With PBEsol, we obtain for a K atom occupying an Ag lattice site in NaCl-type silver monochloride (1 out of 16) (remark: doubtful) an energy of substitution of -2.86 eV.
Calculations on a Sb atom occupying a Ge lattice site in Si$_{2}$GeO$_{6}$ [C2] (1 out of 4) with PBE yield a net spin magnetisation per cell of 1 Bohr magnetons and a maximum site-projected spin moment of 0.239 Bohr magnetons.
With r2SCAN+rVV10, we obtain for a neutral Se-site vacancy (next to 1 Pt and 2 Ti) in TiPtSe$_{2}$Te$_{2}$ [Pm] (24-atom supercell, elemental reference states) (remark: doubtful: it includes the strain energy of another functional's geometry) a ΔE$_{f}$ of 2.32 eV.
With PBEsol, we obtain for SmOCl [P4/nmm] a net spin moment of 1.67 μB per atom.
Calculations on a neutral O vacancy (next to 2 Al and 2 In) in InAlO3 [R32] (40-atom cell, from the pure elements) with PBEsol yield a ΔE$_{f}$ of 3.57 eV.
Calculations on the (010) face of CaSn [Cmcm] (film 11.3 angstroms in thickness) with LDA yield a WF of 2.74 eV.
Calculations on Pb$_{3}$SSe$_{2}$ [Immm] with PBE yield a V/N of 29.1 A^3/atom.
With PBE, we obtain for a neutral Pb-on-Sn antisite defect (next to 6 Te) in Sn$_{2}$PbSeTe$_{2}$ [P3m1] (24-atom supercell, elemental reference states) (remark: doubtful: it includes the strain energy of another functional's geometry) a ΔE$_{f}$ of -0.13 eV.
Experiment gives GaSe (P-6m2) an ionisation energy of 5.4 eV (ultraviolet photoemission in ultrahigh vacuum). Calculations on a nanosheet of β-gallium monoselenide [P6$_{3}$/mmc] (layer count 4) with PBE0@PBE yield an IP of 5.92 eV.
With PBE, we obtain for the (11-20) surface of Rb2PdC2 [P-3m1] (10.7 Å film) an IP of 2.30 eV.
Calculations on a Ca atom occupying a K lattice site in K$_{2}$PtH$_{4}$ [I4/mmm] (1 out of 8) with PBEsol yield a unit-cell parameter a of 5.528 Å, a c-axis length of 7.700 Å, a ⟨d⟩ from the doped site to its 8 NNs of 2.520 Å and a volume change per atom of -4.374 %.
In the lab, MgZn2O3 (alloy, P63mc) shows a band gap of 3.99 eV (film, optical transmission). Calculations on the (110) surface of MgZn2O3 [Cmc21] (9.7 Å film) with r2SCAN yield a theoretical electronic band gap of 2.37 eV.
With PBE, we obtain for a neutral Si-site vacancy (next to 1 Ni and 5 Pt) in NiPt$_{3}$Si$_{4}$ [I4mm] (32 atoms/cell) an average nearest-neighbor outward relaxation at the defect site of 0.029 Å and a maximum displacement of a host atom from its unrelaxed position of 0.120 Å.
With PBE+D3(BJ), we obtain for a nanosheet of HfSnS$_{4}$ [C2/m] (layer number N = 1) a conduction band minimum below the vacuum level of 6.20 eV.
Calculations on Na$_{2}$Li$_{4}$CdCl$_{8}$ [I4/mmm] with PBEsol+D3(BJ) yield an incompressibility of 30 GPa.
Calculations on ordered MgS$_{0.25}$Se$_{0.25}$Te$_{0.5}$ [Pmm2] with PET-MAD-S 1.6+D3(BJ) (machine-learned potential) yield a G$_{Hill}$ of 16.42 GPa, an E$_{Hill}$ of 43.87 GPa and a highest Gamma-point phonon wavenumber of the calculated cell of 336.1 cm-1.